DFT results

At the PBEsol level, trigonal MgZn₂O₃ (space group P3m1, trigonal) (+1.5% axial strain in the [0001] direction) shows a mean transverse strain of -0.421 %.

At the PBE level, defect chalcopyrite zinc gallium telluride (space group I4̄, tetragonal) shows a computed band gap of 1.03 eV. Measurements on ZnGa2Te4 (I-4) find a band gap of 1.35 eV (defect chalcopyrite, 298 K, structure assignment uncertain).

At the LDA level, chalcopyrite LiInTe2 (space group I-42d) shows a volume of 31.1 Å³/atom.

According to PBEsol, chalcopyrite ZnGeP2 (space group I-42d) has an electron effective mass of 0.40 m_e.

At the GLLB-SC level, cassiterite (tin dioxide) (at a pressure of 6 GPa) shows a hole mass (harmonic mean over directions) of 1.833 m_e.

According to revPBE, cubic AgCuAl (space group F4̄3m, cubic) has a volume of 17.9 Å³/atom.

According to PBEsol on HSE06 bands+SOC, wurtzite indium nitride (space group P6₃mc, hexagonal) (at a pressure of 15 GPa) has an electron mobility at 300 K (mean over directions) of 2216 cm²/(V s), an electron mobility at 300 K (in the basal plane) of 2499 cm²/(V s), an electron mobility at 300 K (along c) of 1648 cm²/(V s), a hole mobility at 300 K (mean over directions) of 49.53 cm²/(V s), a hole mobility at 300 K (in the basal plane) of 58.35 cm²/(V s) and a hole mobility at 300 K (along c) of 31.90 cm²/(V s). Experimentally, InN (wurtzite, P63mc) has an electron mobility of 3200 cm²/(V s) (298 K, low doping). Experimentally, InN (wurtzite, P63mc) at ambient pressure has an electron mobility of 3200 cm²/(V s) and a hole mobility of 30 cm²/(V s) (300 K).

At the PET-OMAD-S (machine-learned potential) level, hexagonal tantalum diboride shows a bulk modulus of 268 GPa. As measured, TaB2 (P6/mmm) has a bulk modulus of 336.3 GPa (AlB2-type hexagonal, powder, equation of state from high-pressure X-ray diffraction).

At the PBE level, WMo2 (space group I4/mmm) (on the lattice of TiMo2) shows a density of states within about 0.2 eV of the Fermi level of 0.572 states/eV per atom and a mean Fermi velocity of 7.033 10⁵ m/s.

At the LDA level, trigonal Pb₂MgS₂Se (space group P3̄m1, trigonal) shows a formation energy of -0.84 eV/atom.

At the r2SCAN level, Zr (space group Fm-3m) shows a density of states within about 0.2 eV of the Fermi level of 1.415 states/eV per atom, a mean Fermi velocity of 4.973 10⁵ m/s, a Drude plasma energy (mean over directions) of 6.532 eV and a resistivity times mean free path, ρλ (mean over directions) of 6.182 10⁻¹⁶ Ω m².

According to PBEsol, inverse perovskite Ti₃InN has a lowest optical phonon at the zone centre (negative if imaginary) of 170.8 cm⁻¹.

At the PBEsol level, rhombohedral NaTiSe₂ (space group R3̄m, rhombohedral) (in the unit cell of NaTiS₂) shows a resistivity times mean free path, ρλ (in the basal plane) of 11.66 10⁻¹⁶ Ω m² and a resistivity times mean free path, ρλ (along c) of 50.12 10⁻¹⁶ Ω m².

According to PBE, rock salt rubidium fluoride has a volume of 24.1 Å³/atom. Experimentally, RbF (Fm-3m) has a volume of 22.43 Å³/atom (diffraction).

At the PBE level, HfBe (space group Cmmm) shows a density of states within about 0.4 eV of the Fermi level of 0.301 states/eV per atom.

According to PET-OMAD-S (machine-learned potential), tetragonal SnPbTe₂ (space group P4/mmm, tetragonal) has a volume of 32.3 Å³/atom.

According to PET-OMAD-S (machine-learned potential), palladinite (palladium oxide) has a bulk modulus of 167 GPa.

At the PBEsol level, cubic strontium hexaboride (SrB₆) (space group Pm3̄m, cubic) (remark: without LO-TO splitting) shows a highest zone-center phonon of 1230 cm-1.

According to r2SCAN, Al (space group Fm-3m) (-1% uniaxial strain along [001]) has a resistivity at 300 K of 2.1 μΩ cm. Measurements on unstrained Al (fcc, Fm-3m) find a resistivity of 2.7 μΩ cm (298 K).

At the PET-OMAD-S (machine-learned potential) level, HgCdSeTe (space group Pmm2) shows a lowest optical phonon at the zone centre (negative if imaginary) of 20.02 cm⁻¹.

According to PBE, cristobalite-type boron phosphate (space group I4̄, tetragonal) has a lowest optical phonon at the zone centre (negative if imaginary) of 228.4 cm⁻¹.

According to LDA, MoNiAl2 (space group Fm-3m) has a density of states within about 0.2 eV of the Fermi level of 0.832 states/eV per atom and a mean Fermi velocity of 3.845 10⁵ m/s.

According to PET-OMat-S (machine-learned potential), trigonal TiMoN (space group P3m1, trigonal) has an elastic constant C44 of 70.49 GPa, a Poisson's ratio (Hill average) of 0.300, a longitudinal speed of sound in a polycrystal of 7.128 km/s, a transverse speed of sound in a polycrystal of 3.808 km/s and an elastic Debye temperature of 548.6 K.

According to LDA, zinc blende aluminum phosphide has an electron effective mass of 0.31 m_e.

According to r2SCAN, tetragonal SnSi₅ (space group I4̄m2, tetragonal) (biaxially strained by +3% in the (001) plane, cell otherwise fixed) has an energy relative to the unstrained cell of 23.10 meV/atom and a mean in-plane stress, positive in tension of 5.198 GPa.

At the PBEsol level, rhombohedral B₂AsSb (space group R3m, rhombohedral) shows a lowest optical phonon at the zone centre (negative if imaginary) of 110.1 cm⁻¹, a mean lattice thermal conductivity at 300 K of 284.3 W/(m K), a lattice thermal conductivity across the c axis at 300 K of 330.6 W/(m K), a lattice thermal conductivity along the c axis at 300 K of 191.6 W/(m K) and a mean lattice thermal conductivity at 300 K with a single isotope of each element of 354.2 W/(m K).

According to PBE, cubic titanium nitride (TiN) (space group Fm3̄m, cubic) (in the unit cell of HfN) has a density of states within about 0.2 eV of the Fermi level of 0.579 states/eV per atom, a mean Fermi velocity of 5.521 10⁵ m/s, a shear modulus (Hill average) of 93.75 GPa, a Young's modulus (Hill average) of 216.2 GPa, an elastic constant C11 of 182.2 GPa and an elastic constant C12 of 64.75 GPa. Experimentally, unstrained TiN (Fm-3m) has a Young's modulus of 440 GPa. Experimentally, unstrained TiN (cubic, Fm-3m) has a shear modulus of 192 GPa, a C11 of 625 GPa and a C12 of 165 GPa.

At the PBEsol level, fluorite cadmium fluoride (space group Fm3̄m, cubic) (at a pressure of 6 GPa) shows a hole mass (harmonic mean over directions) of 2.789 m_e.

According to LDA, tetragonal SnMoSe₄ (space group I4̄, tetragonal) (remark: without LO-TO splitting) has a highest zone-center phonon of 322 cm-1.

According to vdW-DF-C09, trigonal Pt₂Al₃ (space group P3̄m1, trigonal) (under biaxial strain of +1.5% in the (0001) plane) has a density of states within about 0.2 eV of the Fermi level of 0.181 states/eV per atom, an energy relative to the unstrained cell of 6.640 meV/atom and a mean in-plane stress, positive in tension of 4.373 GPa.

At the PBEsol level, hexagonal WHfC₂ (space group P6̄m2, hexagonal) shows a resistivity times mean free path, ρλ (in the basal plane) of 9.057 10⁻¹⁶ Ω m² and a resistivity times mean free path, ρλ (along c) of 13.62 10⁻¹⁶ Ω m².

At the PET-OMAD-S (machine-learned potential) level, VFe2Al (space group Fm-3m) shows a shear modulus (Hill average) of 129.6 GPa, a Young's modulus (Hill average) of 325.7 GPa, an elastic constant C11 of 394.2 GPa, an elastic constant C12 of 136.9 GPa, an elastic constant C44 of 130.3 GPa and a Poisson's ratio (Hill average) of 0.256.